DFT results

| formula | symmetry | system | measured | functional | remark | result |
|---|---|---|---|---|---|---|
| TaPt2 | Cmcm | +1.5% uniaxial strain along [100], other dimensions held | - | r2SCAN | without LO-TO splitting | highest zone-center phonon 173 cm⁻¹ |
| CsK2As | Fm-3m | - | - | SCAN+rVV10 | - | volume 34.5 Å³ per atom |
| LaPPd | F4̄3m, #216 | - | - | HSE06 | - | formation energy -1.22 eV per atom |
| GaNi₂Zn | Fm3̄m, #225 | - | - | PBEsol | - | volume 11.7 Å³ per atom |
| InNiSn | P4/nmm, #129 | - | - | r2SCAN | - | formation energy -0.11 eV per atom |
| body-centered tetragonal indium metal | - | +1.6% uniaxial strain parallel to [110] | unstrained In (I4/mmm): plasma energy = 10.9 eV (unrestricted Drude plus two-Lorentz fit) | PBEsol | - | density of states within about 0.2 eV of the Fermi level 0.420 states/eV per atom; mean Fermi velocity 15.79 10⁵ m/s; Drude plasma energy (mean over directions) 10.46 eV; resistivity times mean free path, ρλ (mean over directions) 7.402 10⁻¹⁶ Ω m²; energy relative to the unstrained cell 1.016 meV/atom; uniaxial stress, positive in tension 0.563 GPa |
| CaS₂Sn | P4/mmm, #123 | (001)-plane biaxial strain: -1.5% | - | LDA | - | volume 22.0 Å³ per atom |
| AgAs₂Ga₃Se₂ | P4̄m2, #115 | ε_biax = +2.4% in the (110) plane, all other strains zero | - | PET-MAD-S 1.6+D3(BJ) (machine-learned potential) | - | lowest optical phonon at the zone centre (negative if imaginary) 36.24 cm⁻¹ |
| HfO2 | Pnma | - | HfO2 (phase not stated): band gap = 5.5 eV | HSE06 | - | calculated band gap 6.43 eV |
| PbGaAlSe4 | P4/nbm | - | - | B3LYP | - | bulk modulus 30 GPa |
| LaInTe2 | R3m | +2% uniaxial strain along [11-20], other dimensions held | - | r2SCAN | - | lowest optical phonon at the zone centre (negative if imaginary) 38.79 cm⁻¹; mean electronic relative permittivity 9.199; long-wavelength refractive index (mean over directions) 3.033 |
| titanium(II) selenide | P6₃/mmc, #194 | +0.5% uniaxial strain parallel to [0001] | - | PBEsol+DMFT | - | largest lasting moment of a d shell in the paramagnet 0.176 μB; largest instantaneous moment of a d shell 1.650 μB; mass enhancement of the quasiparticles 1.286 |
| palladium diselenide | P2₁/c, #14 | (001)-plane biaxial strain: +1% | - | r²SCAN+rVV10 | - | calculated smallest direct gap 0.657 eV |
| Co₂MgNi₂Sc | Imm2, #44 | - | - | PBEsol+DMFT | - | largest lasting moment of a d shell in the paramagnet 0.573 μB; largest instantaneous moment of a d shell 1.500 μB; mass enhancement of the quasiparticles 1.827 |
| GaNi₂Pd | P4/mmm, #123 | - | - | PBEsol+SOC | - | magnetic moment 0.20 μB per atom |
| Ba₂NRuZn | P4/mmm, #123 | - | - | HSE06 | - | calculated band gap 0.00 eV |
| AlNZr₂ | R3m, #160 | keeping the Zr₂GaN lattice | - | vdW-DF2 | - | density of states within about 0.2 eV of the Fermi level 0.452 states/eV per atom; mean Fermi velocity 4.103 10⁵ m/s |
| BaGa₂Pt₂ | I4/mmm, #139 | - | - | revTPSS | doubtful: it includes the strain energy of another functional's geometry | formation energy -0.71 eV per atom |
| CdCu₂SSeSiTe₂ | Cm, #8 | - | - | HSE06 | - | volume 24.5 Å³ per atom |
| Hf₂N₄TiVZr₄ | Imm2, #44 | - | - | r²SCAN+SOC | - | formation energy -1.29 eV per atom |
| Se₅Sn₇Te₂ | R3̄m, #166 | keeping the Pb₇Se₅Te₂ lattice | - | PET-MAD-S 1.6 (machine-learned potential) | - | lowest optical phonon at the zone centre (negative if imaginary) -72.49 cm⁻¹ |
| H₂Mg₂O₃ | P3̄m1, #164 | -3% uniaxial strain parallel to [112̄0] | - | vdW-DF-cx | - | energy relative to the unstrained cell 4.743 meV/atom; uniaxial stress, positive in tension -5.936 GPa |
| Pb₃S₂Se₃Zn₂ | R3m, #160 | - | - | PET-OMat-S (machine-learned potential) | - | lowest optical phonon at the zone centre (negative if imaginary) -36.82 cm⁻¹ |
| AlCuNi₂ | P4/mmm, #123 | - | - | HSE06 | - | density of states within about 0.2 eV of the Fermi level 0.163 states/eV per atom |